Computed values

* altaite (PbTe): PET-OMat-S (machine-learned potential) mean atomic volume 35.5 Å³/atom [experimental value: volume 33.90 Å³/atom (diffraction)]
* Sr4Hf3O10 (I4/mmm): DFT (PBEsol) electron band mass 0.50 mₑ
* ZrHf2Si3O12 (P1, #1): WC (remark: doubtful) hole effective mass (harmonic mean over directions) 2.301 mₑ
* ZnCd3Te4 (Cm, #8), biaxially strained by -3% in the (001) plane: DFT-LDA electron band mass 0.07 mₑ